With r2SCAN, we obtain for A15 Ta3Au (-1% (001) biaxial strain) an electronic density of states near the Fermi level (within about 0.2 eV) of 1.381 states/eV per atom, a strain energy of 5.133 meV per atom and a ⟨σ∥⟩ (tension positive) of -4.762 GPa.

With r2SCAN, we obtain for rhombohedral NaAgF6 (#148) (remark: doubtful) a reciprocal of the direction-averaged inverse hole effective mass of 3.872 m₀.

With HSE06, we obtain for rhombohedral AgPdSn (#166) a calculated bandgap of 0.00 eV.

Calculations on MgPbHg2S4 (I-42m) with HSE06 yield a density of 5.817 g/cm3, an average nearest-neighbor distance of 2.533 Å, an a-axis lattice constant of 6.107 Å, a unit-cell parameter c of 11.65 Å and a mean bond length between the Pb site and its 4 nearest neighbours of 2.830 Å.

Calculations on SnHgBe2Te4 (P3m1) with PET-MAD-S 1.6 (machine-learned potential) yield a ΔHf of -0.22 eV/atom.

With sX-LDA, we obtain for cubic AlN (aluminium nitride) (#216) (uniaxial strain ∥ [111]: -0.5%) a calculated lowest direct band-gap energy E_dir of 5.165 eV. In experiments on AlN (F-43m), the smallest direct gap is 5.93 eV (film, spectroscopic ellipsometry).

Calculations on rhombohedral RbK2ScCl6 (#148) with r2SCAN+D3(BJ) yield an ε(0) of 5.6.

Calculations on monoclinic Cd4S3Se (#8) with PBEsol (remark: doubtful) yield an ε(0) of 10.0.

Calculations on V2Cr3 (I4/mmm) (-0.5% biaxial strain in the (110) plane) with r2SCAN+rVV10 yield an atomic volume of 11.8 Å³ per atom.

With r2SCAN+rVV10, we obtain for orthorhombic WMoIrCo (#47) (at the lattice parameters of WMoIrPt) an electronic density of states near the Fermi level (within about 0.2 eV) of 0.682 states/eV per atom, a ⟨vF⟩ of 4.771 10⁵ m/s, a spin polarisation of the electronic states near the Fermi level of -27.66 % and a largest atomic spin magnetic moment of 1.163 μ_B.

Calculations on triclinic CuGeF6 (#2) (-0.5% (001) biaxial strain) with PBEsol yield a wavenumber of the lowest-lying optical phonon at the Brillouin zone centre (negative if imaginary) of 104.7 cm⁻¹.

Calculations on Ag4InSn (Amm2) with r2SCAN+SOC (remark: doubtful: it includes the strain energy of another functional's geometry) yield an enthalpy of mixing ΔH_mix from the Cmcm end members Ag2In and Ag2Sn of -6.978 meV per atom.